DFT results

Formula	Symmetry	Case	Functional	Remark	Theoretical E_gap [eV]	experiment
GaCr2VO6	R3	-	PBEsol+DMFT	not the ground state	1.27	-
CuSrSeF	P4/nmm	-	HSE06	-	2.66	CuSrSeF (P4/nmm): band gap = 2.8 eV (film, UV-vis-NIR optical transmission)
C11H8BrN3O	P-1	under 3 GPa	HSE06+D3	-	2.99	-
PbSnO3	R-3	at 6 GPa	HSE06	-	3.63	PbSnO3 (Fd-3m) at ambient pressure: band gap = 2.8 eV (powder, UV-vis diffuse reflectance)
MgAl10O16	R3m	-1.6% uniaxial strain along [1-100]	evGW0@r²SCAN	-	7.97	-
CoRu7	Fm-3m	-	HLE17	-	0.00	-
GaLiRh4Ge2	P4/mmm	-	LDA	-	0.00	-
ordered Ba0.5Sr0.5MgIn3	C222	(001) plane strained biaxially by -3%	HSE06	-	0.00	-
bcc tantalum	-	ε_biax = +1% in the (111) plane, all other strains zero	LDA	-	0.00	unstrained Ta (Im-3m): band gap = 0 eV (a metal, no gap)
ordered CsZnAs0.5P0.5	P-6m2	-	HSE06	-	1.01	-
ZnPdRuBa2	Imm2	-	vdW-DF2	-	0.00	-
Co2Ru2NbTi	Imm2	(010) plane strained biaxially by +2.25%	HSE12s	-	0.00	-
RbCdCO3H	P-6m2	-	LDA	-	0.78	-
alpha-carbon tetrafluoride	C2/c	-	r²SCAN0	-	13.20	-
Hg2MgPb3Te6	Cmmm	under 4 GPa	PBEsol	-	0.00	-
Hg2Be4Se3Te3	P3m1	-	r²SCAN0	-	1.48	-
zirconium molybdate	C2/m	-0.8% uniaxial strain parallel to [001]	HSE06+D3(BJ)	-	4.32	-
In3PtPd2Ti3	P-62m	+3.6% uniaxial strain parallel to [0001]	HISS	-	0.00	-
massicot (lead(II) oxide)	-	-	DD-r²SCANH	-	3.34	band gap = 2.7 eV (β-PbO massicot, orthorhombic)
HfRuGe	Pnma	-	r²SCAN	-	0.00	-
rock-salt yttrium arsenide	-	-	HSE06	-	0.00	-
MgLiBN2	I-4m2	-	HSEsol	-	3.75	-
Ag2CdSnSSe3	Cm	-	HSE12s	-	0.94	-
Ge6SnSi3C6	Pm	-1% biaxial strain in the (001) plane	HSE06	-	0.95	-